Simulation summary

crystal; space group; system; observed; method; remark; result
SnCd4Se5; I-4; +3% biaxial strain in the (001) plane, other dimensions held; -; DFT (PBEsol); -; "lowest optical phonon at the zone centre (negative if imaginary) 43.75 cm⁻¹; mean electronic relative permittivity 8.289; long-wavelength refractive index (mean over directions) 2.879"
scheelite-type calcium molybdate; I4₁/a, tetragonal; -; volume 12.99 Å³/atom (298 K, diffraction); PET-MAD-S 1.6 (machine-learned potential); -; volume 13.0 Å³/atom
triclinic ordered AuAlSe₀.₅S₁.₅; P1, triclinic; -; -; rMS-RPBEl; -; "hole mass (harmonic mean over directions) 0.432 m_e; energy of mixing from AuAlS2 and AuAlSe2 in the C2/c structure 8.806 meV/atom"
monoclinic SrY₂F₈; C2/m, monoclinic; -; -; DFT (PBEsol); -; bulk modulus 87 GPa
orthorhombic TaNbRh₂In; Cmcm, orthorhombic; -; -; optPBE-vdW; -; "density of states within about 0.4 eV of the Fermi level 0.779 states/eV per atom; energy of mixing from Ta2Rh2In and Nb2Rh2In in the I4/mmm structure 1.386 meV/atom"
triclinic BeAlGaTe₃Se; P1, triclinic; -; -; DFT (PBEsol); -; bulk modulus 40 GPa
cubic Ca₆ZrSe₂S₆; Fm3̄m, cubic; -; -; DFT (PBEsol); -; volume 24.2 Å³/atom
trigonal CaSn₂Te₃; P3̄m1, trigonal; -; -; hybrid DFT (HSE06); -; computed band gap 0.96 eV
orthorhombic ZrPtPdIn; Imm2, orthorhombic; -; -; DFT (r2SCAN); -; "density of states within about 0.4 eV of the Fermi level 0.547 states/eV per atom; highest zone-centre vibration of the computed cell 187.5 cm⁻¹"
rhombohedral ordered Hf₀.₇₅Zr₀.₂₅Cl₂; R3m, rhombohedral; -; -; PET-OMat-S+D3(BJ) (machine-learned potential); -; bulk modulus 35 GPa
tetragonal europium dicarbide; I4/mmm, tetragonal; -; EuC2 (C2/c): saturation moment per atom 2.233 μB (ceramic, 2.5 K, vibrating sample magnetometry up to 14 T); hybrid DFT (HSE06); -; net moment 2.33 μB/atom
trigonal Cs₆OTe₂; P3̄m1, trigonal; -; -; MACE-MPA-0 (machine-learned potential); -; volume 44.4 Å³/atom
K2AuBr2Cl2; Cmmm; -; -; PET-OMAD-S (machine-learned potential); without LO-TO splitting; top optical phonon 273 cm-1
trigonal RbZnGaBr₆; P312, trigonal; using the RbZnInBr₆ cell parameters; -; DFT (PBEsol); -; static permittivity 9.5
monoclinic Hg₂Zn₄TeSSe₄; C2, monoclinic; applied [100]–[010] shear of +3.6%; -; Stillinger-Weber (force field); -; lowest optical phonon at the zone centre (negative if imaginary) 63.65 cm⁻¹
KAgRbIrH6; F-43m; -; -; DFT (PBEsol); -; energy of formation -0.09 eV/atom